Simulation summary

AuCu3 (P63/mmc) | r2SCAN meta-GGA | formation energy: -0.04 eV per atom; vs measured: AuCu3 (Pm-3m): formation enthalpy = -29 kJ/mol (320 K)
Sr2AuBi (Fm-3m), on the lattice of Sr2AuSb | LDA (VWN) | theoretical lowest direct bandgap: 0.402 eV
PtPd2Au (P4/mmm) | DFT (PBEsol) | ρ(300 K): 6.3 uOhm cm
BaSb2O6 (C2/m) | DFT (PBEsol) | orientationally averaged electronic relative permittivity εr,∞: 3.751 | static refractive index n(0) averaged over directions: 1.937